compound	space group	system	theory	remark	result	measured
Ni2V3	I4/mmm	+1% uniaxial strain parallel to [001]	DFT (PBEsol)	-	lowest optical-branch frequency at the BZ center (negative for an imaginary mode) 116.0 cm-1	-
BiIn	P4/nmm	-	DFT (PBEsol)	doubtful: it relaxed to a cell whose proportions differ from the given one's by over 8%	bulk modulus B 41 GPa	-
Al3CoPt2	P4/mmm	+1.5% strain along [110], no Poisson relaxation	hybrid DFT (HSE06)	-	N(E) within ~0.2 eV of EF 0.239 states/eV per atom; strain energy Es 2.754 meV atom⁻¹; tension-positive uniaxial stress 4.490 GPa	-
LiNbOsSi	F-43m	-	MS2	doubtful: the gap is so narrow that the bands may be inverted	reciprocal of the direction-averaged inverse hole effective mass 0.483 mₑ	-
chalcopyrite ZnSnAs2	I-42d	+1% biaxial strain in the (001) plane, other dimensions held	GW (G0W0@HSE06)	-	calculated minimum direct band gap 0.629 eV	unstrained ZnSnAs2 (I-42d): band gap = 0.7 eV (polycrystal, thermal gap from Arrhenius slope of high-temperature conductivity)
MgCaLi2Br4Cl2	P1	+1% uniaxial strain parallel to [010]	DFT (r2SCAN)	-	ε(0) 8.7	-
Cs2KRbTe2	P-4m2	-	DFT (PBEsol)	-	ε(0) 6.4	-
Ta2NiIrPt2Zn2	C222	-1.6% biaxial strain in the (001) plane	r²SCAN+rVV10	-	calculated band gap 0.00 eV	-
Zn3Mg3S4Te2	P3m1	-	hybrid DFT (HSE06)	-	formation energy from the elements -1.00 eV atom⁻¹	-
Si3Ge2Sn	I-4m2	+1.2% uniaxial strain parallel to [001]	hybrid DFT (HSE06)	-	calculated minimum direct band gap 0.830 eV	-
GaAuTe2	I-42d	-	DFT (r2SCAN)	-	average volume per atom 30.1 A^3/atom	-
SiCl3	R-3	-	optPBE-vdW	-	lowest optical-branch frequency at the BZ center (negative for an imaginary mode) 34.29 cm-1	-
SnPb4S5	R-3m	lattice fixed to that of Pb4SnSe5	TASK	-	calculated band gap 1.53 eV	unstrained Pb0.8Sn0.2S (alloy, Pnma): band gap = 1.22 eV (295 K, diffuse reflectance)
TaRuSi	Cmcm	-	hybrid DFT (HSE06)	-	N(E) within ~0.2 eV of EF 0.436 states/eV per atom	-
Sn2TiZrC4	P3m1	-	r²SCAN+rVV10	-	calculated band gap 1.33 eV	-
La2H2ClI3	P3m1	-	DD-PBE0	-	calculated minimum direct band gap 4.809 eV	-
CuAuRb2S2	C2/m	-	DFT (r2SCAN)	without LO-TO splitting	highest Γ-point phonon frequency 396 cm-1	-
Hg3Mg2SeTe4	R3m	-	vdW-DF-cx	doubtful: it includes the strain energy of another functional's geometry	formation energy from the elements -0.37 eV atom⁻¹	-
Bi4Pd4Zr3	I-42m	-	hybrid DFT (HSE06)	-	average volume per atom 24.0 A^3/atom	-
InTi2ZrB	P4/mmm	-	hybrid DFT (HSE06)	-	formation energy from the elements -0.48 eV atom⁻¹	-
Al2Ga2P3Sb	R3m	-	DFT (r2SCAN)	without LO-TO splitting	highest Γ-point phonon frequency 448 cm-1	-
Ag3Rb2FrP2	R-3m	-	rev-vdW-DF2	-	average volume per atom 29.2 A^3/atom	-
Sn2ZnMgSb4	I-4	4.5 GPa	PET-OMat-S (machine-learned potential)	-	average volume per atom 31.1 A^3/atom	-
Nb2Ge3	I4/mmm	lattice fixed to that of W2Ge3	DFT (PBEsol)	-	N(E) within ~0.2 eV of EF 0.496 states/eV per atom; polarization-averaged intraband plasma energy 4.189 eV; unscreened plasma energy in the basal plane 3.605 eV; ħω_p,c 5.163 eV; direction-averaged resistivity scaling figure of merit (ρ0λ) 14.95 10⁻¹⁶ Ω m²; in-plane ρ0 × λ (⊥ c) 17.82 10⁻¹⁶ Ω m²	-